Compound, Space group, System, Theory, Remark, ω_max(Γ) [cm^-1], measured
Ti6InPb, P-6m2, -, PET-OMAD-S (machine-learned potential), without LO-TO splitting, 260, -
zinc blende GeSi, "F-43m, cubic", -, revTPSS, without LO-TO splitting, 409, "Si0.5Ge0.5 (diamond-type random alloy, Fd-3m): highest zone-centre phonon = 490 cm⁻¹ (film, 300 K, Raman scattering)"
AsBrNa4, "I4/mmm, tetragonal", biaxially strained by -3% in the (001) plane, GGA-PBE, doubtful; without LO-TO splitting, 226, -
β-Cl2Mg, "P-3m1, trigonal", -, DFT-LDA, without LO-TO splitting, 357, -
HgMgSeTe, "Pmm2, orthorhombic", in the HgCdSeTe lattice, GGA-PBE, without LO-TO splitting, 238, -
MoN5Ta2W2, "C2, monoclinic", -, PET-OMat-S (machine-learned potential), without LO-TO splitting, 567, -
CuInSe2, "P-4m2, tetragonal", uniaxial strain ε = +1% along [001], GGA-PBE, without LO-TO splitting, 196, unstrained CuInSe2 (I-42d): highest zone-centre phonon = 212 cm⁻¹ (unpolarised far-infrared reflectivity)
AuVO2, R-3m, -, PET-OMat-S (machine-learned potential), without LO-TO splitting, 606, -
Al2GaIn3N6, "P3m1, trigonal", -, PET-OMat-S (machine-learned potential), without LO-TO splitting, 751, -
rutile GeO2, "P42/mnm, tetragonal", -, GGA-PBEsol, without LO-TO splitting, 817, "highest zone-centre phonon = 873 cm⁻¹ (rutile-type, 300 K, micro-Raman spectroscopy)"
H2OSn2, "C2/m, monoclinic", -, rev-vdW-DF2, without LO-TO splitting, 1202, -
TiNiTe4, P2/m, -, MACE-MPA-0 (machine-learned potential), without LO-TO splitting, 216, -
AlB2-type NbB2, P6/mmm, +2.4% biaxial strain in the (0001) plane, PET-OMAD-S (machine-learned potential), without LO-TO splitting, 701, -
rock-salt LaP, Fm-3m, -, PET-MAD-S 1.6 (machine-learned potential), without LO-TO splitting, 186, -
wurtzite AsGa, "P63mc, hexagonal", uniaxial strain ε = +1.5% along [0001], PW91, without LO-TO splitting, 252, "AsGa (P63mc): highest zone-centre phonon = 267 cm⁻¹ (nanostructure, Raman scattering at room temperature)"
Al9Co2K, "P6/mmm, hexagonal", -, DFT-LDA, without LO-TO splitting, 464, -
Li2O6OsV, "R3, rhombohedral", -, MACE-MPA-0 (machine-learned potential), without LO-TO splitting, 585, -
hexagonal close-packed Sr, -, -, PBE+D3, without LO-TO splitting, 89, -
Rh3Si2, "P-3m1, trigonal", biaxially strained by -2% in the (0001) plane, MACE-MPA-0 (machine-learned potential), without LO-TO splitting, 368, -
orthorhombic F2Sr, -, "[001], [010] shear strain component = +1.2%", GGA-PBE, without LO-TO splitting, 355, "unstrained F2Sr (fluorite, Fm-3m): highest zone-centre phonon = 383 cm⁻¹ (300 K)"
Al2As6GaIn3, "P3m1, trigonal", -, PET-OMAD-S (machine-learned potential), without LO-TO splitting, 353, -
MoSe2, -, "two-dimensional (2D) nanosheet, uniaxial ε = +0.5% along the shortest lattice translation", GGA-PBEsol, without LO-TO splitting, 355, -
O8Si3Sn, "Immm, orthorhombic", -, r2SCAN meta-GGA, without LO-TO splitting, 944, -
Ge7Si, "Pmm2, orthorhombic", biaxially strained by +1.5% in the (100) plane, DFT-LDA, without LO-TO splitting, 387, -